In4AlP3As2(11-20) surface in R3m, No. 160, d_slab = 4.2 Å
functional: PBEsol
ionization potential: 5.41 eV

silver sulfide (Ag2S) in Cmcm, No. 63, (010) face, d_slab = 10.4 Å
functional: PBEsol
ionization potential: 5.74 eV

MgCdZn2Te4 in Cm, (010) surface, 11.0 Å film
functional: LDA
ionization potential: 5.53 eV

MgSnN2 in R3m, (11-20) surface, 3.4 Å film
functional: HSE06
ionization potential: 6.11 eV

rock-salt lead telluride(001) surface, d_slab = 19.3 Å
functional: HSE06@PBE
ionization potential: 4.83 eV
experiment: PbTe (Fm-3m): ionisation energy 5 eV (photoemission threshold)

antiferrodistortive strontium titanate(100) surface, d_slab = 11.0 Å
functional: PBEsol
ionization potential: 6.31 eV
experiment: SrTiO3 (cubic perovskite, Pm-3m): ionisation energy 7.5 eV ((001) face, photoelectron spectroscopy)

ordered In0.5Ga0.5Sb(11-20) surface in P3m1, No. 156, d_slab = 8.9 Å
functional: PBE
ionization potential: 4.63 eV

magnesium silicon nitride (MgSiN2) in R3m, No. 160, (11-20) face, d_slab = 4.6 Å
functional: PBE+D3(BJ)
ionization potential: 5.04 eV

tin diselenide (SnSe2) in I-42d, No. 122, (110) face, d_slab = 17.8 Å
functional: r2SCAN
ionization potential: 6.33 eV

copper(I) chloride (CuCl), (110)-cut slab, ~9 Å thick, outermost Cl replaced by F
functional: PBEsol
ionization potential: 4.83 eV

nickel bromide (NiBr2), two-dimensional (2D) nanosheet
functional: PBEsol
ionization potential: 5.74 eV

SrBiS2F, two-dimensional (2D) nanosheet
functional: HSE06
ionization potential: 5.59 eV

TiWO5(100) surface in Pmn21, No. 31, d_slab = 7.6 Å
functional: revPBE
ionization potential: 6.69 eV

Si2CGe(11-20) surface in R3m, No. 160, d_slab = 3.5 Å
functional: PW91
ionization potential: 4.92 eV

ordered HgSe0.5Te0.5(11-20) surface in R3m, No. 160, d_slab = 9.0 Å
functional: PBEsol
ionization potential: 5.07 eV

boron subphosphide (B6P) in R-3m, No. 166, (0001) face, d_slab = 7.9 Å
functional: SCAN
ionization potential: 5.71 eV

LiNbO3-type lithium tantalate(11-20) surface, d_slab = 10.4 Å
functional: WC
ionization potential: 6.67 eV

beta-Si3N4 in P63/m, (0001) surface, 7.3 Å film
functional: PBEsol
ionization potential: 5.83 eV

ordered LiCl0.75Br0.25(010) surface in C2/m, No. 12, d_slab = 3.6 Å
functional: r2SCAN
ionization potential: 7.17 eV

RbLiS in P4/nmm, (100) surface, 13.1 Å film
functional: PBE
ionization potential: 3.82 eV

ordered SrSe0.5S0.5(110) surface in P4/mmm, No. 123, d_slab = 15.5 Å
functional: r2SCAN
ionization potential: 4.76 eV

rock-salt scandium nitride(001) surface, d_slab = 6.7 Å
functional: r2SCAN
ionization potential: 3.61 eV

disilicon dinitride oxide (Si2N2O), (110)-cut slab, ~9 Å thick, outermost N replaced by As
functional: HSE06@PBE
ionization potential: 5.94 eV

ordered PbS0.5Se0.5(11-20) surface in R-3m, No. 166, d_slab = 8.6 Å
functional: PBEsol
ionization potential: 4.73 eV

zinc-blende indium phosphide(110) surface, d_slab = 4.2 Å
functional: PBEsol
ionization potential: 5.44 eV
experiment: ionisation energy 5.77 eV (single crystal, (110) face, 1x1 surface)

2H-LiNbS2(11-20) surface, d_slab = 8.4 Å
functional: PBEsol
ionization potential: 4.17 eV

GeC in P-6m2, sheet, 1 layer
functional: LDA
ionization potential: 5.02 eV

sodium lutetium sulfide (NaLuS2) in R-3m, No. 166, (11-20) face, d_slab = 7.7 Å
functional: HSE06@PBE
ionization potential: 5.81 eV

CdO, (110) film, about 9 Å thick, with Mg for the outermost Cd
functional: WC
ionization potential: 5.19 eV

zinc-blende gallium arsenide(110) surface, d_slab = 12.1 Å
functional: vdW-DF-C09
ionization potential: 4.88 eV
experiment: ionisation energy 5.5 eV (zinc blende, single crystal, (110) face, cleaved in UHV)

orthorhombic GeS in Pnma, sheet, 3 layers
functional: LDA
ionization potential: 4.88 eV
experiment: GeS (orthorhombic (GeS-type, Pnma)): ionisation energy 5.7 eV (photoemission)

TlAlPAs(11-20) surface in P3m1, No. 156, d_slab = 8.2 Å
functional: PBE+D3
ionization potential: 5.19 eV